DFT results

[MACE-MPA-0 (machine-learned potential)] FeHfH₂ (Cmmm) (remark: without LO-TO splitting): highest-frequency Γ mode without LO–TO splitting = 1462 1/cm
[r²SCAN+rVV10] 2H-CdI₂: G_Hill = 9.18 GPa, aggregate Young's modulus Y (VRH) = 23.65 GPa, total-energy difference E − E_R3̄m = 0.15 meV/atom [experimental value: shear modulus 8.51 GPa (CdI2 type, 298 K, Hill average of single-crystal elastic constants, Brillouin scattering)]
[PET-MAD-S 1.6 (machine-learned potential)] SnGe (I-4m2), +1% uniaxial strain along [110]: E(ε) − E(0) = 0.648 meV/atom, uniaxial stress (+ tensile, − compressive) = 0.906 GPa
[PET-OMat-S (machine-learned potential)] B2 CsI: volume per atom = 51.1 Å³ per atom [experimental value: volume 47.62 Å³/atom (diffraction)]
[DFT (PBEsol)] NbYO₄ (I4̄m2): a-axis lattice constant = 3.992 Å, cell parameter along the c axis = 10.94 Å, volumetric mass density = 4.682 g/cm^3, average nearest-neighbour interatomic distance = 2.007 Å, shortest Y nearest-neighbour distance = 2.142 Å, distance from yttrium to the furthest atom in its first coordination sphere = 2.142 Å [experimental value: NbYO4 (β-fergusonite, C2/c): density 5.57 g/cm³ (calculated from cell)]
[PET-OMAD-S (machine-learned potential)] V₂Ti₅C₂N₅ (R3m): formation energy from the elements = -1.50 eV per atom
[PET-OMat-S+D3(BJ) (machine-learned potential)] NaNdS2 (R-3m): volume per atom = 23.5 Å³ per atom
[DFT (r2SCAN)] alpha-PbO2-type SnO₂ (Pbcn): volumetric mass density = 7.032 g/cm^3, average nearest-neighbour interatomic distance = 2.035 Å, a-axis lattice constant = 4.732 Å, b-axis length = 5.743 Å, cell parameter along the c axis = 5.238 Å, ⟨dNN⟩ (Sn site, 6-fold coordination) = 2.069 Å [experimental value: a = 4.714, b = 5.727, c = 5.214 Å (powder, X-ray diffraction, on the paper's own axes); SnO2 (cassiterite, P42/mnm): density 6.99 g/cm³ (pure material)]
[DFT (PBEsol)] GeV₂Te₄ (I4̄m2), using the GeSb₂Te₄ cell parameters: magnetic moment per atom = 0.57 Bohr magnetons per atom
[DFT (PBEsol)] HfMoCN (Pm), +1.5% biaxial strain in the (001) plane, other dimensions held: average nearest-neighbour interatomic distance = 2.096 Å, shortest Hf nearest-neighbour distance = 2.100 Å, distance from hafnium to the furthest atom in its first coordination sphere = 2.306 Å
[DFT (PBE)] Ba3HfTi2O9 (P4/mmm), +1% uniaxial strain along [001]: E(ε) − E(0) = 0.958 meV/atom, uniaxial stress (+ tensile, − compressive) = 2.397 GPa
[MEAM (force field)] Mn₃Fe₁₃ (P4/mmm): volume per atom = 11.8 Å³ per atom